alpha′-InAg3 (Pm-3m, cubic), -0.5% biaxial strain in the (001) plane; DFT (r2SCAN); mean carrier speed at the Fermi energy 12.56 10⁵ m/s; polarization-averaged intraband plasma energy 8.552 eV; basal-plane Drude plasma energy ħω_p 8.567 eV; ħω_p,c 8.523 eV; product of resistivity and electron mean free path, averaged over directions 9.193 10⁻¹⁶ Ω m²; basal-plane resistivity scaling figure of merit (ρ0λ) 9.115 10⁻¹⁶ Ω m²
InAg2Au (P3m1, trigonal); PW91 (remark: doubtful); mean carrier speed at the Fermi energy 11.67 10⁵ m/s
VTaSi (P3m1, trigonal); DFT-LDA (remark: doubtful); mean carrier speed at the Fermi energy 3.630 10⁵ m/s
NbTaN2 (P4/mmm, tetragonal), on the lattice of TaNbC2; vdW-DF-cx (remark: doubtful); mean carrier speed at the Fermi energy 8.007 10⁵ m/s
CsCl-type MoTa, on the lattice of WMo; MS2 (remark: doubtful); mean carrier speed at the Fermi energy 8.944 10⁵ m/s
HfTiN2 (P-6m2); DFT-LDA (remark: doubtful); mean carrier speed at the Fermi energy 4.260 10⁵ m/s
IrNb (Pmma, orthorhombic), on the lattice of WIr; DFT (PBEsol) (remark: doubtful); mean carrier speed at the Fermi energy 4.485 10⁵ m/s
hexagonal close-packed lanthanum; DFT (PBEsol); mean carrier speed at the Fermi energy 3.583 10⁵ m/s; Hill-averaged shear modulus GH 13.05 GPa; Hill Young's modulus EH 33.72 GPa; second-order elastic constant C11 47.61 GPa; second-order elastic constant C12 10.60 GPa; second-order elastic constant C13 19.22 GPa; vs expt.: La (4-layer polytype, P63/mmc): Young's modulus 36.6 GPa (CRC handbook value); La (dhcp, P63/mmc): shear modulus 14.9 GPa
L12 Pd3Ti, +0.8% uniaxial strain along [001]; DFT (r2SCAN); mean carrier speed at the Fermi energy 2.675 10⁵ m/s; polarization-averaged intraband plasma energy 2.675 eV; basal-plane Drude plasma energy ħω_p 2.660 eV; ħω_p,c 2.704 eV; product of resistivity and electron mean free path, averaged over directions 30.98 10⁻¹⁶ Ω m²; basal-plane resistivity scaling figure of merit (ρ0λ) 31.07 10⁻¹⁶ Ω m²
B2 AlIr, at 2.5 GPa; DFT (PBE); mean carrier speed at the Fermi energy 4.454 10⁵ m/s; Hill-averaged shear modulus GH 93.89 GPa; Hill Young's modulus EH 249.3 GPa; second-order elastic constant C11 316.9 GPa; second-order elastic constant C12 203.4 GPa; second-order elastic constant C44 131.5 GPa
fcc silver; DFT-LDA; mean carrier speed at the Fermi energy 14.63 10⁵ m/s
InAlNSb (R3m); DFT (PBEsol) (remark: doubtful); mean carrier speed at the Fermi energy 4.221 10⁵ m/s
CaGe (Cmcm, orthorhombic); DFT (PBEsol) (remark: doubtful); mean carrier speed at the Fermi energy 3.823 10⁵ m/s; product of resistivity and electron mean free path, averaged over directions 25.16 10⁻¹⁶ Ω m²
GaInNSb (R3m, rhombohedral); PBE+D3(BJ) (remark: doubtful); mean carrier speed at the Fermi energy 4.519 10⁵ m/s
cubic rhenium trioxide, -2.25% uniaxial strain along [110]; DFT (r2SCAN); mean carrier speed at the Fermi energy 8.920 10⁵ m/s; polarization-averaged intraband plasma energy 5.909 eV; product of resistivity and electron mean free path, averaged over directions 12.84 10⁻¹⁶ Ω m²; strain energy Es 5.140 meV atom⁻¹; uniaxial stress σ (positive in tension) -5.523 GPa; vs expt.: unstrained ReO3 (Pm-3m): plasma energy 5.5 eV
L12 scandium trialuminide; DFT (PBEsol) (remark: doubtful); mean carrier speed at the Fermi energy 7.532 10⁵ m/s
B2 PdCu (Pm-3m), -2% uniaxial strain along [110]; DFT-LDA; mean carrier speed at the Fermi energy 3.686 10⁵ m/s; strain energy Es 2.146 meV atom⁻¹; uniaxial stress σ (positive in tension) -2.302 GPa
L12 Pd3Lu; DFT (PBEsol); mean carrier speed at the Fermi energy 3.946 10⁵ m/s; polarization-averaged intraband plasma energy 4.871 eV; product of resistivity and electron mean free path, averaged over directions 12.03 10⁻¹⁶ Ω m²
L12 In3Sc; DFT-LDA (remark: doubtful); mean carrier speed at the Fermi energy 6.414 10⁵ m/s
SnGaPbH (P3m1, trigonal); DFT (PBEsol); mean carrier speed at the Fermi energy 5.869 10⁵ m/s
Ti2AlCu (P4mm), on the lattice of Ti2RuCu; DFT (PBEsol); mean carrier speed at the Fermi energy 2.523 10⁵ m/s; polarization-averaged intraband plasma energy 4.253 eV; basal-plane Drude plasma energy ħω_p 4.689 eV; ħω_p,c 3.206 eV; product of resistivity and electron mean free path, averaged over directions 9.358 10⁻¹⁶ Ω m²; basal-plane resistivity scaling figure of merit (ρ0λ) 8.214 10⁻¹⁶ Ω m²
β-cobalt aluminide, +2.25% uniaxial strain along [110], other dimensions held; DFT (PBE) (remark: doubtful); mean carrier speed at the Fermi energy 2.759 10⁵ m/s
Hg2Ir (P4/mmm, tetragonal); DFT (r2SCAN) (remark: doubtful); mean carrier speed at the Fermi energy 7.348 10⁵ m/s
TaAgCo2 (P4/mmm), on the lattice of TaRuCo2; DFT-LDA; mean carrier speed at the Fermi energy 2.794 10⁵ m/s; highest spin magnetic moment among all atomic sites 0.000 Bohr magnetons
epsilon-titanium hydride; AM05 (remark: doubtful); mean carrier speed at the Fermi energy 2.411 10⁵ m/s
TaTiGe2 (P4/mmm, tetragonal); LAK (remark: doubtful); mean carrier speed at the Fermi energy 4.544 10⁵ m/s
L12 CuPt3 (Pm-3m, cubic); DFT (PBE); mean carrier speed at the Fermi energy 3.865 10⁵ m/s
TiAl3 (P4/mmm); PBEsol+SOC (remark: doubtful); mean carrier speed at the Fermi energy 3.751 10⁵ m/s
Al2CuNi (R3m, rhombohedral); TPSS (remark: doubtful); mean carrier speed at the Fermi energy 5.067 10⁵ m/s
CuNi (R-3m, rhombohedral), on the lattice of PtCu; WC; mean carrier speed at the Fermi energy 2.845 10⁵ m/s; highest spin magnetic moment among all atomic sites 0.357 Bohr magnetons
TiZrN2 (P-6m2); DFT (PBE) (remark: doubtful); mean carrier speed at the Fermi energy 4.135 10⁵ m/s
Ga2Ni (P-3m1, trigonal), on the lattice of NiAl2; DFT (PBE) (remark: doubtful); mean carrier speed at the Fermi energy 6.177 10⁵ m/s